When SiS₂ in P6₃/mmc is calculated with rVV10, the volume per atom is 18.6 Å^3/atom. As measured, SiS2 (I-42d) has a volume of 21.34 Å³/atom (diffraction).
When CrAu2 in Pnma (at 12 GPa) is calculated with r²SCAN, the net spin moment is 0.00 Bohr magnetons per atom.
We ran PBEsol on CuSr₂SeO₆ in I4/m (keeping the Sr₂CuTeO₆ lattice) and found that its calculated energy band gap is 0.27 eV.
When Ni₄Pd₄Fe in I4/mmm (+3% (110) biaxial strain) is calculated with PBEsol, the D(E) averaged from about 0.2 eV below to about 0.2 eV above EF is 1.063 states/eV per atom, the electron spin polarization in an energy window around EF is -67.51 %, the highest spin moment of any atom is 3.109 μB, the energy relative to the unstrained structure is 13.39 meV atom⁻¹ and the direction-averaged in-plane stress σip (positive for tension) is 5.409 GPa.
When fcc Sn is calculated with PBEsol (remark: doubtful: the k-mesh, or the interpolation on it, may be too coarse), the volumetric mass density is 7.459 g/cc, the average nearest-neighbor distance ⟨dNN⟩ is 3.343 Å, the unit-cell parameter a is 4.728 Å and the d_min(Sn–any atom) is 3.343 Å. Experimentally, Sn (β (white), I41/amd) has a density of 7290 kg/m³ (293 K).
We ran HSE06 on AuAgBaSiTe₃Se in P1 and found that its ΔHf is -0.71 eV/atom.
We ran PBEsol on Cd₄S₂SeTe in P4̄m2 and found that its electron effective mass m* is 0.07 mₑ.
When Sn₂Cr in P6₂22 (-1.5% (0001) biaxial strain) is calculated with r²SCAN (remark: doubtful), the energy relative to the unstrained structure is 4.052 meV atom⁻¹ and the direction-averaged in-plane stress σip (positive for tension) is -1.982 GPa.
We ran PBEsol on 2H-CuScO₂ in P6₃/mmc (-0.75% axial strain in the [0001] direction) and found that its volume per atom is 12.6 Å^3/atom. As measured, unstrained CuScO2 (P63/mmc) has a volume of 12.77 Å³/atom (50 K, diffraction).
When La₆PAs₅ in C2/m (shear strain of +4.5% between the [001] and [010] directions) is calculated with PET-MAD-S 1.6 (machine-learned potential), the energy relative to the unstrained structure is 8.375 meV atom⁻¹ and the shear stress is 2.029 GPa.
When Mo₂TiHfSi₈ in P2 is calculated with LDA (remark: doubtful: it includes the strain energy of another functional's geometry), the ΔHf is -0.54 eV/atom.
When MgZnSn2P4O16 in C2/m (+3% biaxial strain in the (001) plane) is calculated with DD-PBE0, the calculated energy band gap is 5.98 eV.
We ran PBEsol on V7Ru in I4/mmm and found that its ΔHf is -0.18 eV/atom.
When K3RhO4 in I4/mmm is calculated with r²SCAN, the D(E) averaged from about 0.2 eV below to about 0.2 eV above EF is 0.277 states/eV per atom, the electron spin polarization in an energy window around EF is 97.81 % and the highest spin moment of any atom is 0.927 μB.
When AuPt₅ in Cmmm is calculated with BEEF-vdW, the D(E) averaged from about 0.2 eV below to about 0.2 eV above EF is 1.479 states/eV per atom.
We ran r²SCAN on BaYFeNiO5 in P4mm and found that its calculated energy band gap is 0.00 eV.
When Ba2AgNiSb2 in P-6m2 is calculated with MACE-MPA-0 (machine-learned potential), the ΔHf is -0.67 eV/atom.
We ran HSE06 on BaSi₄O₉ in C2 (keeping the PbSi₄O₉ lattice) and found that its θD from the mean sound velocity is 525.0 K.
We ran r²SCAN on Nb₄Hf₃N₇ in C2/m and found that its D(E) averaged from about 0.4 eV below to about 0.4 eV above EF is 0.214 states/eV per atom, its polycrystalline shear modulus in the Voigt-Reuss-Hill approximation is 153.5 GPa, its VRH Young's modulus is 389.0 GPa, its polycrystalline Poisson's ratio ν (Hill average) is 0.267, its polycrystalline P-wave velocity is 6.751 km s⁻¹ and its aggregate shear-wave velocity VS is 3.804 km s⁻¹.
We ran r²SCAN on MnWCaP₂ in I4̄m2 (-2% axial strain in the [100] direction) (remark: doubtful) and found that its volume per atom is 17.8 Å^3/atom.
When AuCuGaAl in F-43m (on the lattice of NiCuGaAl) is calculated with HSEsol+SOC, the calculated energy band gap is 0.00 eV.
We ran PET-OMat-S+D3(BJ) (machine-learned potential) on CIP in Pmmn and found that its minimum optical phonon frequency ω_min at the Γ point (imaginary modes negative) is 33.86 cm^-1.
When Au₅Nb in Cmmm (+1% (001) biaxial strain) is calculated with PET-OMat-S (machine-learned potential), the volume per atom is 18.1 Å^3/atom.
We ran optB88-vdW on Ir₂Ru₃Si₅ in C2/m and found that its D(E) averaged from about 0.2 eV below to about 0.2 eV above EF is 0.195 states/eV per atom.